{"compound": "Ga2InP3", "space_group": "P63mc, no. 186", "method": "GGA-PBEsol", "computed band gap [eV]": 0.9}
{"compound": "PtGe4", "space_group": "P4/nbm", "system": "(101) surface, 5.7 Å film", "method": "GGA-PBEsol", "mean distance to the nearest neighbour [Å]": 2.515, "distance between the film's outermost nuclei [Å]": 4.441, "shortest distance between two atoms [Å]": 2.473}
{"compound": "AlGa2N3", "space_group": "Imm2, no. 44", "system": "(010) face, 19.1 Å film", "method": "HSE06@PBE", "computed smallest direct gap [eV]": 3.335, "observed": "AlGa2N3 (alloy, P63mc): band gap = 4.09 eV (film, photoluminescence peak)"}
{"compound": "ZrSSe", "space_group": "C2/m, no. 12", "system": "isolated sheet, 1 layer", "method": "r2SCAN+D3(BJ)", "remark": "doubtful", "hole mass (harmonic mean over directions) [m_e]": 0.234}
{"compound": "B2NP", "space_group": "P3m1", "system": "(11-20) surface, 5.8 Å film", "method": "DFT-LDA", "electron affinity [eV]": 4.7}
{"compound": "AlIn2P2Sb", "space_group": "Imm2, no. 44", "method": "PET-OMat-S (machine-learned potential)", "elastic Debye temperature [K]": 278.6}
{"compound": "CaCl2", "space_group": "Fm-3m, no. 225", "system": "(110) face, 9.4 Å film", "method": "HSE06@PBE", "ionization energy [eV]": 7.3}
{"compound": "3R-TaS2", "space_group": "R3m, no. 160", "method": "MACE-MPA-0 (machine-learned potential)", "remark": "doubtful: it includes the strain energy of another functional's geometry", "energy of formation [eV/atom]": -1.0, "observed": "TaS2 (phase not stated): formation enthalpy = -354 kJ/mol (298.15 K)"}
{"compound": "wolframite InTaO4", "space_group": "P2/c", "system": "(010) surface, 17.4 Å film", "method": "HSE06@PBE", "electron affinity [eV]": 3.4}
{"compound": "α-HgI2", "system": "isolated sheet, 1 layer", "method": "r2SCAN+D3(BJ)", "ionization energy [eV]": 6.4}
{"compound": "zinc-blende Si0.5Ge0.5", "space_group": "F-43m, no. 216", "system": "P on the Ge site, 1 in 16", "method": "PET-OMat-S (machine-learned potential)", "substitution energy [eV]": 0.1}
{"compound": "ordered W0.5Mo0.5S1.5Te0.5", "space_group": "Imm2, no. 44", "system": "neutral S-on-Te antisite, 24-atom cell, from the pure elements", "method": "DFT-LDA", "remark": "doubtful: it includes the strain energy of another functional's geometry", "defect formation energy [eV]": -1.4}